Calculated properties

1. baddeleyite-type TaNO, +0.75% uniaxial deformation along [100]: DFT-LDA theoretical E$_{gap}$ 1.8 eV; vs experimental value: unstrained TaNO (P21/c): band gap 2.5 eV
2. copper indium disulfide (space group R3m): PBE+D3 V/N 20 Å³/atom; vs experimental value: CuInS2 (I-42d): volume 21.20 Å³/atom (diffraction)